When tetragonal PrCo2B2(0 0 1) surface [I4/mmm, no. 139] is calculated with DFT-r2SCAN (remark: on (001), C next to Pr, H to B and Pr), the energy of dissociatively adsorbed CH4 with adjacent fragments, using the r²SCAN functional is -0.52 eV.
We ran DFT-r2SCAN on tetragonal Be2SiO4(1 1 0) surface [I-42d, no. 122] and found that its surface energy is 1.14 J m-2.
We ran r²SCAN+rVV10 on monoclinic Pd2Pt7Sb2Te6 [Cm, no. 8] and found that its magnetic moment is 0.00 Bohr magnetons per atom.
We ran DFT-HSE06 on orthorhombic BaDy2NiO5 [Immm, no. 71] (remark: 4f levels left out) and found that its theoretical min. direct gap is 3.83 eV.
We ran DFT-r2SCAN on D022 HfAl3 [I4/mmm, no. 139] and found that its calculated density is 6.33 g cm⁻³, its energy above the convex hull of competing phases is 14 meV/atom, its crystal binding energy relative to isolated atoms is 4.71 eV/atom and its D(E_F) is 0.29 per eV per atom.
When Cu with 0.14% Sn, 100 nm grains and Σ5(100) twist boundaries is calculated with PBE segregation energy in McLean's isotherm, the solute concentration within the grains is 0.068 at%.
We ran DFT-r2SCAN on NiSi3As [P-3m1] and found that its volume per atom is 18.0 Å^3/atom.
When trigonal CsHf2N3 [P-3m1, no. 164] is calculated with r²SCAN+rVV10, the volume per atom is 15.1 Å^3/atom.
When interstitial H in Gd3Ni2 [R-3] is calculated with DFT-r2SCAN, the binding energy of a single interstitial H atom is 0.95 eV, the ΔV_rel(H_i) is -2.5 Å^3 and the Δμ_tot of the cell upon incorporation of a single H atom is -0.72 Bohr magnetons.
When cubic CsSrF3 [Pm-3m, no. 221] is calculated with DFT-HSE06, the theoretical min. direct gap is 8.39 eV.
We ran BEEF-vdW on orthorhombic ThAl4 [Imma, no. 74] and found that its ΔH_f is -0.30 eV/atom.
We ran DFT-r2SCAN on Zr2PbC [P63/mmc] and found that its volume per atom is 18.7 Å^3/atom.
When tetragonal LuSbTe [P4/nmm, no. 129] is calculated with r²SCAN+rVV10, the calculated density is 8.79 g cm⁻³, the energy above the convex hull of competing phases is 6 meV/atom, the crystal binding energy relative to isolated atoms is 4.43 eV/atom and the D(E_F) is 0.16 per eV per atom.
We ran DFT-r2SCAN on tetragonal Rb2NaPdF5 [I4mm, no. 107] and found that its calculated density is 4.12 g cm⁻³, its energy above the convex hull of competing phases is 86 meV/atom and its crystal binding energy relative to isolated atoms is 3.65 eV/atom.
We ran G0W0@r²SCAN on orthorhombic TiSnO4 [Cmmm, no. 65] and found that its theoretical E_g (G0W0) is 3.70 eV.
When the isolated Ti center in HfO2:Ti for Δμ(O) = −2.8 eV is calculated with DFT-HSE06, the relaxation energy for the first trapped electron is 0.987 eV, the optical trap depth E_opt for the first electron is 2.92 eV and the E_B is 0.000 eV.
When Si3Ge5 on Ge under a strain of −0.1% is calculated with VASP (LAK) (remark: positive if it keeps its carrier in the second material), the valence band offset is 0.197 eV and the conduction band edge offset is -0.145 eV.
We ran DFT-r2SCAN on CdAl2S4 [P21] and found that its volume per atom is 22.9 Å^3/atom. Experiment gives CdAl2S4 (I-4) a volume of 22.82 Å³/atom (diffraction).
We ran DFT-PBE on L21 LaCu2In(1 1 0) surface and found that its workfunction is 3.07 eV.
We ran DFT-PBE on cubic CaLuPd2(3 3 1) surface [Fm-3m, no. 225] and found that its surface energy is 0.90 J m-2.
When orthorhombic Ag2ZnCl4 [Fddd, no. 70] is calculated with r²SCAN+D4, the magnetic moment is 0.00 Bohr magnetons per atom.
We ran DFT-r2SCAN on orthorhombic Na2CdCl4 [Pbam, no. 55] and found that its r2SCAN electronic dielectric constant is 2.80.
We ran DFT-r2SCAN on tetragonal Cs2ZnF4 [I4/mmm, no. 139] and found that its ΔH_f is -2.84 eV/atom.
When hexagonal K2CdZnP2 [P-6m2, no. 187] is calculated with DFT-HSE06, the theoretical band-gap energy is 0.96 eV.